First-principles data

IrTeSe₄ in C2/m / r²SCAN+rVV10 / theoretical band gap: 0.00 eV
Gd₀.₂₅Y₀.₇₅TiO₃ in Pnma, statistically disordered mixed crystal / HSE06 hybrid DFT / theoretical band gap: 2.14 eV
AgGaS₀.₅Te₁.₅ in I4̄2d, statistically disordered mixed crystal / HSE06 hybrid DFT / theoretical band gap: 1.35 eV
BiTaO4 in P-1 / r2SCAN meta-GGA / theoretical band gap: 3.39 eV; vs experiment: band gap = 2.77 eV (powder, UV-visible diffuse reflectance)